First-principles data

PET-MAD-S 1.6 (machine-learned potential) run on TaTi2Ru3 (P4/mmm) finished: lowest optical phonon at the zone centre (negative if imaginary) = 88.11 cm⁻¹
r²SCAN+D3(BJ) run on AgC2N3 (Cmcm) (remark: doubtful) finished: hole mass (harmonic mean over directions) = 1.097 m_e
HISS run on BaZn (P4/mmm), on the lattice of BaMg finished: calculated band gap = 0.00 eV
r2SCAN run on Sc4PAsBi2 (P2/m), +3.6% shear strain between [010] and [001] finished: lowest optical phonon at the zone centre (negative if imaginary) = 70.35 cm⁻¹
r²SCAN+D3(BJ) run on spinel ZnGa2O4 (Fd-3m) finished: volume = 10.2 Å³/atom
PBEsol run on LiLa2CuO2S2 (P-4m2) finished: calculated smallest direct gap = 2.037 eV
r2SCAN run on Ge2ZrTiO8 (Cmm2, no. 35), at the lattice parameters of Hf2ZrTiO8 finished: calculated band gap = 1.97 eV
LDA run on trichromium silicide (Cr3Si) (Pm-3n, no. 223), under biaxial strain of -2.4% in the (110) plane finished: volume = 10.5 Å³/atom [measured: unstrained Cr3Si (Pm-3n): volume 11.81 Å³/atom (diffraction)]
SevenNet-0 (machine-learned potential) run on Sr2AlO4 (I4/mmm) (remark: without LO-TO splitting) finished: highest zone-center phonon = 574 cm-1
WC run on BeMgGe2P4 (I-4, no. 82) (remark: doubtful: it includes the strain energy of another functional's geometry) finished: formation energy = -0.26 eV/atom
TPSS run on SnCu4In (F-43m, no. 216) finished: calculated band gap = 0.00 eV
MS2 run on rock-salt NaCl finished: calculated band gap = 5.87 eV [measured: band gap 8.9 eV]
PBEsol run on ordered In0.5Ga0.5Bi (P3m1, no. 156) finished: formation energy = 0.09 eV/atom
HSE06 run on CuAu2FrSe2 (C2/m, no. 12), under uniaxial strain of -1% in the [010] direction finished: calculated band gap = 2.15 eV
r2SCAN run on InMnAgTe3 (P1, no. 1), under biaxial strain of +1.5% in the (100) plane finished: highest zone-centre vibration of the computed cell = 191.4 cm⁻¹, largest spin moment on one atom = 4.477 μB, energy relative to the unstrained cell = 2.268 meV/atom, mean in-plane stress, positive in tension = 0.730 GPa
PBEsol run on Zn5HgS4Te2 (R3, no. 146) (remark: doubtful) finished: mean electronic relative permittivity = 7.809, long-wavelength refractive index (mean over directions) = 2.795